Benchmark for Li2RhO3 (C2/m)

Bulk modulus
- calculated, r²SCAN: 114 GPa
- measured: 100.4 GPa (monoclinic honeycomb, low-pressure phase, 300 K, high-pressure powder XRD)